Computed values

We ran MACE-MPA-0 (machine-learned potential) on tetragonal lead hafnium tantalum oxide Pb<sub>2</sub>HfTaO<sub>6</sub> (space group P4/mmm) and found that its volume is 14 Å^3/atom.
We ran GGA-PBE on CuAu-ordered Ga2PAs (space group P-4m2) and found that its volume is 22 Å^3/atom.
When high quartz (silica) (under 2 GPa pressure) is calculated with GGA-PBE, the volume is 14 Å^3/atom. As measured, SiO2 (P6222) at ambient pressure has a volume of 13.23 Å³/atom (diffraction).
We ran GGA-PBEsol on tetrataenite (FeNi) ((001) in-plane biaxial strain of +1%) and found that its volume is 11 Å^3/atom. Experiment gives unstrained FeNi (P4/mmm) a volume of 11.49 Å³/atom (diffraction).
When monoclinic W-Ag compound W<sub>3</sub>Ag (space group P2/m) is calculated with GGA-PBE, the volume is 16 Å^3/atom.
We ran GGA-PBEsol on InGaAlSb3 (space group P3m1) (-3.6% biaxial strain in the (0001) plane) and found that its volume is 29 Å^3/atom.
We ran GGA-PBE on tetragonal dihafnium nitride (Hf<sub>2</sub>N) (space group P4<sub>2</sub>/mnm) and found that its volume is 15 Å^3/atom.
When monoclinic BiInO<sub>2</sub>Se (space group P2/m) (under 10 GPa pressure) is calculated with MACE-MPA-0 (machine-learned potential), the volume is 18 Å^3/atom.
We ran PBE+U on monoclinic rubidium gadolinium palladium oxide RbGdPdO<sub>3</sub> (space group C2/m) and found that its volume is 17 Å^3/atom.
We ran PET-OMat-S (machine-learned potential) on SiGe (space group Pmma) (+1% biaxial strain in the (001) plane) and found that its volume is 22 Å^3/atom.
We ran DFT-LDA on B20 cobalt monogermanide (space group P2<sub>1</sub>3) (under 10 GPa pressure) and found that its volume is 11 Å^3/atom.
We ran SevenNet-l3i5 (machine-learned potential) on tetragonal strontium lanthanum niobium oxide Sr<sub>2</sub>LaNbO<sub>6</sub> (space group P4/mmm) and found that its volume is 16 Å^3/atom.
When trigonal Ge<sub>3</sub>Sn (space group P3m1) is calculated with GFN1-xTB (tight binding), the volume is 26 Å^3/atom.
When orthorhombic platinum gold germanide PtAuGe<sub>2</sub> (space group Pnnm) is calculated with GGA-PBEsol, the volume is 18 Å^3/atom.
We ran DFT-LDA on hexagonal zirconium aluminum nitride Zr<sub>4</sub>AlN<sub>3</sub> (space group P6<sub>3</sub>/mmc) (under 5 GPa pressure) and found that its volume is 13 Å^3/atom.
When monoclinic GeN<sub>8</sub>Si<sub>5</sub> (space group Pm) is calculated with optB88-vdW, the volume is 11 Å^3/atom.
When hexagonal tungsten molybdenum telluride W<sub>3</sub>MoTe<sub>8</sub> (space group P-6m2) is calculated with rev-vdW-DF2, the volume is 26 Å^3/atom.
We ran DFT-LDA on monoclinic C<sub>2</sub>MoReSe<sub>2</sub> (space group P2/m) and found that its volume is 15 Å^3/atom.
We ran MACE-MPA-0+D3(BJ) (machine-learned potential) on monoclinic Hf<sub>3</sub>N<sub>8</sub>Si<sub>3</sub> (space group C2) (under 10 GPa pressure) and found that its volume is 11 Å^3/atom.
When Sn4GeSi3 (space group R3m) (-1% biaxial strain in the (0001) plane) is calculated with PET-OMat-S (machine-learned potential), the volume is 28 Å^3/atom.
When monoclinic Fe-Co-Pt-Ni compound Fe<sub>6</sub>Co<sub>2</sub>PtNi<sub>3</sub> (space group Pm) is calculated with SevenNet-0 (machine-learned potential), the volume is 12 Å^3/atom.
We ran MACE-MPA-0 (machine-learned potential) on 6H-SiC (space group P63mc) (started as P63mc (form 1)) and found that its volume is 11 Å^3/atom. In the lab, it shows a volume of 10.36 Å³/atom (6-layer polytype, diffraction).
We ran GGA-PBEsol on Pb2HfRuO6 (space group #87) and found that its volume is 13 Å^3/atom.
When orthorhombic scandium niobate (ScNbO<sub>4</sub>) (space group Cmmm) is calculated with CHGNet 0.3.0+D3(BJ) (machine-learned potential), the volume is 12 Å^3/atom.